Computed values

NbHf₃Si₆As₂ in P-1 | r²SCAN | ΔEf -0.63 eV atom⁻¹
Zn₁₃K₂Te₁₄ in Cmm2 | r2SCAN+rVV10 | ΔEf -0.56 eV atom⁻¹
OsHf₁₆Zn₁₅O₄₈ in R3 | HSE06 | ΔEf -2.68 eV atom⁻¹
OsMg₂Ca₄O₄ in I4/mmm | r2SCAN+rVV10 | ΔEf -2.28 eV atom⁻¹
MgLi₂Si₂Te₂Se₄ in P1 | r²SCAN | ΔEf -0.80 eV atom⁻¹
Al₂Sr₃F₁₂ in Ia-3d | r²SCAN | ΔEf -4.01 eV atom⁻¹
Mo3Ni11C2 in Cmmm | r²SCAN | ΔEf 0.18 eV atom⁻¹
Mo₇GaSi₁₅PO₄₈ in P1 | r2SCAN+U | ΔEf -2.62 eV atom⁻¹
ZnLi₂GeS₄ in Pmn2₁ | HSE06 | ΔEf -1.01 eV atom⁻¹
Zr₆Ge₅ in Ibam | r²SCAN | ΔEf -0.84 eV atom⁻¹
full-Heusler Pd₂LiSi | r²SCAN | ΔEf -0.68 eV atom⁻¹
PtP₂O₆ in C2/c | r²SCAN | ΔEf -1.75 eV atom⁻¹
K3Sr2Ca2Bi3F20 in Cmm2 | r²SCAN | ΔEf -3.34 eV atom⁻¹
tetragonal double perovskite GaSr₂SbO₆ | HSEsol | ΔEf -2.40 eV atom⁻¹
Bi₂Al₂Ru₆Ti₆K in Pmm2 | r²SCAN | ΔEf -0.68 eV atom⁻¹
OsGe in P213 | r²SCAN | ΔEf 0.12 eV atom⁻¹
LiCdAl3As4 in P-43m | r²SCAN | ΔEf -0.56 eV atom⁻¹
Cu₄La₆CaBaN₈ in Amm2 | r²SCAN | ΔEf -1.05 eV atom⁻¹
β-GeS2 in P21/c | r2SCAN+rVV10 | ΔEf -0.39 eV atom⁻¹; vs experiment: formation enthalpy -125 kJ/mol, or -0.431 eV per atom (at 298 K, by fluorine bomb calorimetry)
GaPt₈As in P4/m | r2SCAN+rVV10 | ΔEf -0.10 eV atom⁻¹
SnBe₂SiN₄ in Pc | r²SCAN | ΔEf -0.91 eV atom⁻¹
InGa2AsTe2Se in Pmm2 | r2SCAN+rVV10 | ΔEf -0.43 eV atom⁻¹
rhenium triboride in P-6m2 | r²SCAN | ΔEf -0.32 eV atom⁻¹
Nb₄Zr₄ScLi₁₁Te₈O₄₈ in P1 | r2SCANh | ΔEf -2.19 eV atom⁻¹
Sr3Al2N4 in Pnna | r²SCAN | ΔEf -1.21 eV atom⁻¹
18H-SiC in P3m1 | HSE06+D3 | ΔEf -0.35 eV atom⁻¹; vs experiment: SiC (F-43m): formation enthalpy -73.1 kJ/mol (give or take 0.033, at 298 K)
Pb₄Sb₅AsO₁₈Br₂ in P3 | HSE06+D3 | ΔEf -1.34 eV atom⁻¹
ZnNb4S8 in P63/mmc | r²SCAN | ΔEf -1.23 eV atom⁻¹
MgSi2B12 in Imma | r²SCAN | ΔEf -0.06 eV atom⁻¹
Al₄Co₅Ge₂ in P-3m1 | r²SCAN | ΔEf -0.36 eV atom⁻¹
AlLi₂BS₄ in I-4 | HSE06 | ΔEf -1.13 eV atom⁻¹
Cs12Ag5BiAuTa5Te20Se4 in F222 | r2SCAN+rVV10 | ΔEf -0.76 eV atom⁻¹